Simulation summary

- SnMoS4 [P-6m2]: rVV10 cell volume per atom 21 Å³/atom
- CaB6 [Pm-3m]: DFT (r2SCAN) cell volume per atom 10 Å³/atom; vs expt.: volume 10.21 Å³/atom (diffraction)
- SnGeS4, sheet: HSE06@PBE IP 7.1 eV
- Ba2ZrPbO6 [P4/mmm]: DFT (PBE) (remark: doubtful: the gap is so narrow that the bands may be inverted) average electron effective mass 0.18 m_0